First-principles data

compound  space group  system  method  remark  result  experimental value
GeSi₇  Pm  +1.5% shear deformation between [010] and [100]  GFN1-xTB (tight binding)  -  lowest optical phonon at the zone centre (negative if imaginary) 73.92 cm⁻¹  -
Ge₃Sn  Cmmm  -  DFT-PBEsol  -  lowest optical phonon at the zone centre (negative if imaginary) 45.24 cm⁻¹  -
InAlPSb  P4̄m2  in the InAlAsSb lattice  MACE-MPA-0 (machine-learned potential)  -  lowest optical phonon at the zone centre (negative if imaginary) 54.55 cm⁻¹  -
GaCuS₂  P3m1  -  WC  -  lowest optical phonon at the zone centre (negative if imaginary) 58.57 cm⁻¹  -
CrNiF₄  Cmmm  -  PET-OMat-S (machine-learned potential)  not the ground state  lowest optical phonon at the zone centre (negative if imaginary) -266.9 cm⁻¹  -
LiAgSnSb2  P-4m2  -  PET-OMat-S (machine-learned potential)  -  lowest optical phonon at the zone centre (negative if imaginary) 31.12 cm⁻¹  -
AlBN₂  R3m  (0001)-plane biaxial strain: +2%, cell clamped out of plane  DFT-r2SCAN  -  lowest optical phonon at the zone centre (negative if imaginary) 314.6 cm⁻¹  -
ThRh2  P63/mmc  at 6 GPa  PET-OMat-S (machine-learned potential)  -  lowest optical phonon at the zone centre (negative if imaginary) 71.89 cm⁻¹  -
4H-SiC  P6₃mc  relaxed from P63mc polymorph 1  DFT-PBEsol  -  lowest optical phonon at the zone centre (negative if imaginary) 188.6 cm⁻¹; mean electronic relative permittivity 7.180; long-wavelength refractive index (mean over directions) 2.680; birefringence (extraordinary less ordinary index) 0.058  electronic permittivity = 6.56 (4H, in the basal plane), refractive index = 2.7 (4H); SiC (4-layer polytype, P63mc): size of the birefringence = 0.0543 (doped, at 584 nm, interference fringes in a prism)
wurtzite AlP  P6₃mc  -  DFT-r2SCAN  -  lowest optical phonon at the zone centre (negative if imaginary) 112.6 cm⁻¹  -
NiAs-type RhTe  -  -  DFT-PBE  -  lowest optical phonon at the zone centre (negative if imaginary) 78.25 cm⁻¹  -
anatase TiO2  I41/amd  +2% biaxial strain in the (001) plane  GFN1-xTB (tight binding)  -  lowest optical phonon at the zone centre (negative if imaginary) -98.09 cm⁻¹  -